First-principles data

According to DFT (PBE), HfSi2O6 (space group C2, #5) has a volume per atom of 16.2 Å³/atom.

According to DFT (PBE), SnPbCs2I6 (space group P4/mmm, #123) has an average electron effective mass of 0.15 m_0.

According to rev-vdW-DF2, diyttrium triselenide (space group Pnma, #62) ((001) biaxial strain, ε = -1%) has a hole effective mass mh* harmonically averaged over directions of 0.460 m_0, a strain energy Es of 1.963 meV atom⁻¹ and a mean in-plane normal stress in the tension-positive convention of -1.280 GPa.

According to DFT (PBE), Y3AlO6 (space group Cm) (+1.2% biaxial strain in the (001) plane) has an average electron effective mass of 0.45 m_0.

According to HSE06@PBE, AlGa5N6 (space group P31m, #157) (+2% strain applied along the [11-20] axis) has a calculated Eg (direct) of 3.193 eV.

At the HSE06@PBE level, BiAu2AsO8 (space group C2, #5) (under uniaxial strain of +3% in the [100] direction, other dimensions fixed) shows a calculated energy gap of 2.42 eV.

Measurements on unstrained FeSn (hexagonal kagome (CoSn type), P6/mmm) find an ordered moment of 1.85 μB (for Fe, 100 K). According to DFT (PBEsol), iron monostannide (space group P6/mmm, #191) (constrained to the FeGe lattice) has a density of electronic states g(E) within roughly 0.2 eV on either side of the Fermi level of 0.891 states/eV per atom, a near-EF spin polarization of -67.19 % and a maximum local spin moment of 1.178 Bohr magnetons.

In experiments on YAlO3 (P63/mmc), a = 3.68, c = 10.52 Å (diffraction). In experiments on YAlO3 (orthorhombic, Pnma), the density is 5.35 g/cm³ (single crystal, undoped). At the r2SCAN meta-GGA level, YAH (yttrium monoaluminate) shows a unit-cell edge length a of 3.451 Å, a unit cell dimension c of 11.39 Å, a D_calc of 4.634 g/cm³, a mean nearest-neighbor separation of 1.930 Å, a shortest Y–neighbor distance in the first coordination shell of 2.250 Å and a maximum distance from Y to its first-shell neighbors of 2.250 Å.

According to LDA (VWN), CuNiHf2 (space group Amm2, #38) ((010) biaxial strain, ε = +1.6%) has an average vF of 2.139 10⁵ m/s.

As measured, CsCl (Pm-3m) at ambient pressure has a band gap of 8.3 eV. At the HSE06@PBE level, alpha-CsCl (space group Pm-3m) (at 1 GPa) shows a calculated Eg (direct) of 6.578 eV.

According to DFT (PBEsol), scandium orthoaluminate (space group R3c, #161) ((0001) biaxial strain, ε = -1.5%) has an ε(0) of 14.4.

According to MEAM (force field), Co2FeMn (space group P4mm, #99) has a volume per atom of 11.5 Å³/atom.

At the PBEsol+U level, stannite copper cadmium germanium selenide (space group I-42m, #121) ((001) biaxial strain, ε = -2.4%) shows a volume per atom of 22.3 Å³/atom.

According to DFT (PBE), AlGaHf2 (space group Cmmm, #65) ((010) biaxial strain, ε = +2%) has a calculated energy gap of 0.00 eV.

At the HSE06 hybrid DFT level, ScLuSi2O7 (space group C2/c, #15) shows a calculated Eg (direct) of 6.507 eV.

At the DFT (PBE) level, PbNiHf (space group F-43m, #216) shows a Hill-averaged Poisson ratio of 0.262, a polycrystalline longitudinal sound velocity of 4.047 km/s, an aggregate shear-wave velocity VS of 2.299 km/s and a θD from elastic constants of 280.1 K.

According to rev-vdW-DF2, MoW3Se7Te (space group P3m1, #156) (+2% strain applied along the [1-100] axis) has a unit-cell edge length a of 3.379 Å, a unit cell dimension c of 26.36 Å, a D_calc of 8.561 g/cm³, a mean nearest-neighbor separation of 2.561 Å, a shortest Se–neighbor distance in the first coordination shell of 2.542 Å and a maximum distance from Se to its first-shell neighbors of 2.566 Å.

Experiment gives unstrained TiO2 (anatase, I41/amd) a band gap of 3.2 eV (bulk value). At the DFT-LDA level, titanium(IV) oxide (space group P3221, #154) (constrained to the SnO2 lattice) shows a calculated energy gap of 3.55 eV.

According to DFT (PBE), ScGaAl2N4 (space group P4mm) (-3% uniaxial strain along [100]) has a unit cell dimension c of 8.545 Å, a D_calc of 4.910 g/cm³, a mean nearest-neighbor separation of 2.036 Å, a shortest Ga–neighbor distance in the first coordination shell of 2.063 Å, a maximum distance from Ga to its first-shell neighbors of 2.366 Å and a mean lateral strain ε_lat of 0.610 %.

According to DFT (PBEsol), Cd4Sn3Pb (space group I-42m) (on the lattice of In4Sn3Pb) has a calculated energy gap of 0.00 eV.

According to r2SCAN meta-GGA, Cu2CdCa3O6 (space group P2/m, #10) has a ΔEf of -1.96 eV atom⁻¹.

According to PET-MAD-S 1.6 (machine-learned potential), PbGeSi4 (space group P3m1, #156) has a G_VRH of 37.82 GPa, a Hill-averaged Young's modulus of 95.23 GPa, an elastic stiffness c11 of 117.2 GPa, an elastic stiffness c12 of 38.47 GPa, an elastic stiffness c13 of 35.57 GPa and an elastic stiffness c33 of 139.9 GPa.

At the CHGNet 0.3.0+D3(BJ) (machine-learned potential) level, Ni2Cs2Cl3I3 (space group Cm, #8) (-0.5% strain applied along the [001] axis) (remark: doubtful) shows a strain energy Es of 0.061 meV atom⁻¹ and a tension-positive uniaxial stress of -0.121 GPa.

According to DFT (PBEsol), AlGa2N3 (space group P3m1, #156) has a unit-cell edge length a of 3.158 Å, a unit cell dimension c of 15.38 Å, a D_calc of 5.213 g/cm³ and a mean nearest-neighbor separation of 1.919 Å.

At the DFT (PBE) level, ZrCo6Tl6 (space group Immm) shows a volume per atom of 17.6 Å³/atom.

According to MS2, a sheet of CoBr2 has an ionization potential (IP) of 6.49 eV.

When HfO2 (monoclinic, P21/c) at ambient pressure is measured, the smallest direct gap is 5.61 eV (powder, 300 K, diffuse reflectance). According to HSE06@PBE, HfO2 (space group P42/nmc) (at 10 GPa) has a calculated Eg (direct) of 6.572 eV.

According to DFT (PBEsol), Hf2SnCaO6 (space group P4/mmm, #123) (constrained to the PbSnHf2O6 lattice) has a mean nearest-neighbor separation of 2.211 Å and a Ca-site bond length averaged over the 12 nearest neighbours of 2.865 Å.

According to DFT-LDA, MoWO6 (space group Cmcm, #63) ((001) biaxial strain, ε = -1.5%) has a volume per atom of 13.3 Å³/atom.

Experiment gives unstrained NaCrS2 (R-3m) an ordered moment of 2.48 μB (for Cr, powder neutron diffraction). At the B3LYP level, O3-type NaCrS2 (space group R-3m) (-3% biaxial strain in the (0001) plane, other dimensions held) shows a maximum local spin moment of 2.991 Bohr magnetons.

According to DFT (PBE), SnGeTe2 (space group Cm) has a lowest optical-branch frequency at the BZ center (negative for an imaginary mode) of 68.01 cm-1.

According to r2SCAN meta-GGA, TiSnPb2O6 (space group Fm-3m, #225) has an average electron effective mass of 0.30 m_0.